{"compound": "MgCaSi", "space_group": "F-43m, no. 216", "method": "PBEsol", "mean atomic volume [Å3/atom]": 25, "measured": "MgCaSi (Pnma): volume 22.68 Å³/atom (100 K, diffraction)"}
{"compound": "Ag3NiMg2", "space_group": "R-3m, no. 166", "method": "PET-OMat-S (machine-learned potential)", "elastic constant C44 [GPa]": 25.61, "polycrystalline Poisson's ratio ν (Hill average)": 0.337, "longitudinal sound velocity v_l (polycrystalline) [km/s]": 4.224, "transverse sound velocity v_t of the polycrystalline aggregate [km/s]": 2.095, "Θ_D (elastic) [K]": 267.2}